Simulation summary

Q: What does PBEsol+D3 give for the (0001) surface of trigonal Te (space group P3121) (8.0 Å film)?
A: The E_vac − EF is 4.92 eV.
In the lab, Te (P3121) shows a work function of 4.95 eV.